Simulation summary

HSE06 gives Si₁₆Sb₈As₃₀Te₉ in #147 a calculated band gap of 0.5 eV.
r2SCAN gives SrSnN₂ in #33 a calculated band gap of 1.8 eV.
HSE06 with spin-orbit coupling predicts that stannite copper cadmium tin selenide has a calculated band gap of 0.6 eV. In experiments on it, the band gap is 0.98 eV.
r2SCAN gives KTlF4 in P-6 a calculated band gap of 2.6 eV.
r2SCAN+U+rVV10 predicts that NiTeO₄ in #14 has a calculated band gap of 1.8 eV.
r2SCAN predicts that ZrFeCo in Imma has a calculated band gap of 0.0 eV.
HSE06 predicts that Co2IO6 in P312 has a calculated band gap of 3.1 eV.
DD-r2SCANH gives silicon nitride imide in #36 a calculated band gap of 7.8 eV.
r2SCAN predicts that TlCl in P63/mmc has a calculated band gap of 2.7 eV. In experiments on TlCl (Pm-3m), the band gap is 3.2 eV (single crystal, luminescence excitation spectra).
r2SCAN+rVV10 gives K₃Nb₃Si₂O₁₃ in #189 a calculated band gap of 2.9 eV.
PBE gives NaNiH3 in Pm-3m a calculated band gap of 0.0 eV.
r2SCAN predicts that Gd₂SiS in #141 has a calculated band gap of 0.0 eV.